First-principles data

Formula; Space group; System; Theory; Remark; Result; measured
MoMg₃As₄; Pmn2₁; -; r2SCAN; -; formation enthalpy -0.32 eV atom⁻¹; -
ordered Hf₂In₀.₅Al₀.₅; P-6m2; -; r2SCAN; -; formation enthalpy -0.23 eV atom⁻¹; -
NaGeCl₃; R3c; ε_biax = +2.25% in the (0001) plane; GAM; -; mean atomic volume 31.1 Å³ per atom; -
1T-TaSe₂; -; +2% axial strain along [1-100] at fixed cross-section; rev-vdW-DF2; -; "DOS within ~0.2 eV of EF 0.562 states/eV per atom; average vF 4.875 10⁵ m/s; E_strained − E_unstrained 3.904 meV atom⁻¹; longitudinal stress in uniaxial tension (+) or compression (−) 2.618 GPa"; -
zinc blende InSb; -; ε_[110] = -2%, uniaxial; PET-OMAD-S+D3(BJ) (machine-learned potential); without LO-TO splitting; highest-frequency Γ mode without LO–TO splitting 186 cm⁻¹; unstrained InSb (zincblende, F-43m): highest zone-centre phonon 179.6 cm⁻¹ (300 K, polarized micro-Raman)
VRh3; Pm-3m; +2.4% uniaxial strain along [001]; HSE06; -; calculated Eg 0.00 eV; -
Ga₅InAs₆; Pmm2; -; r2SCAN; -; mean atomic volume 23.6 Å³ per atom; -
AlZnSr₄; P4/mmm; -; SCAN+rVV10; doubtful; DOS within ~0.2 eV of EF 0.742 states/eV per atom; -
SnSr₄Te₅; I4/mmm; ε_[001] = +1.5%, uniaxial; r2SCAN; -; mean atomic volume 37.2 Å³ per atom; -
ordered GaP₀.₇₅Sb₀.₂₅; P3m1; -; WC; -; formation enthalpy -0.25 eV atom⁻¹; -
K₅H₄Cl; Immm; -; PBEsol+D3; -; mean atomic volume 23.9 Å³ per atom; -
CdTiBr6; R-3; -; DD-r²SCANH; -; calculated smallest valence-to-conduction band gap at the same k-point 2.731 eV; -
ordered In₁.₅Al₀.₅S₃; Cm; sheared by +1.2% between the [100] and [010] axes; CHGNet 0.3.0+D3(BJ) (machine-learned potential); without LO-TO splitting; highest-frequency Γ mode without LO–TO splitting 478 cm⁻¹; -
Ga₃InPSb₂As; Pmm2; ε_[001] = -2%, uniaxial; r2SCAN; -; frequency of the lowest Γ-point optical mode (negative values denote imaginary frequencies) 57.41 cm⁻¹; -
full-Heusler SnFeCo₂; -; -; HSE06; -; "DOS within ~0.2 eV of EF 0.154 states/eV per atom; spin polarization ratio near the Fermi energy 50.36 %; Voigt–Reuss–Hill shear modulus 85.02 GPa; Young's modulus (Voigt–Reuss–Hill average) 215.7 GPa; elastic modulus C11 236.5 GPa; elastic modulus C12 114.4 GPa"; -
ordered HgS₀.₈Te₀.₂; R3m; -; MACE-MPA-0+D3(BJ) (machine-learned potential); -; "elastic modulus C44 8.14 GPa; Voigt-Reuss-Hill Poisson ratio ν_VRH 0.399; polycrystalline longitudinal sound velocity 2.892 km s⁻¹; shear sound speed (polycrystalline) 1.186 km s⁻¹; elastic-constant Debye temperature TD 131.8 K"; -
PdFrH₂; Cmcm; -; HSE06; -; mean atomic volume 23.8 Å³ per atom; -
Ag₂Hf₂ScY; P-1; -; r2SCAN; -; "ρ 8.898 g/cm^3; ⟨dNN⟩ 2.980 Å; cell parameter a 6.021 Å; unit-cell edge length b 6.021 Å; cell length c 8.096 Å; mean bond length at the Sc site for 12-fold coordination 3.160 Å"; -
HgCd₄SSe₄; R3m; -; SOGGA; doubtful: the gap is so narrow that the bands may be crossed or inverted; calculated Eg 0.07 eV; -
Sn₄Ga₂Pt₂SrBa; Amm2; -; HSE06; -; frequency of the lowest Γ-point optical mode (negative values denote imaginary frequencies) 57.94 cm⁻¹; -
CuGeSb; P213; -; PBEsol; -; formation enthalpy 0.13 eV atom⁻¹; -
Ga₄NP₂Sb; P3m1; ε_[1-100] = -1%, uniaxial; HISS; -; "DOS within ~0.2 eV of EF 0.061 states/eV per atom; E_strained − E_unstrained 0.259 meV atom⁻¹; longitudinal stress in uniaxial tension (+) or compression (−) -0.822 GPa"; -
MgTe; R-3m; ε_[11-20] = -2%, uniaxial; r²SCAN+D4; -; mean atomic volume 33.2 Å³ per atom; unstrained MgTe (P63mc): volume 32.42 Å³/atom (diffraction)
Al₂Ni₃CuTi₂; P-4m2; -; PBEsol; -; mean atomic volume 12.6 Å³ per atom; -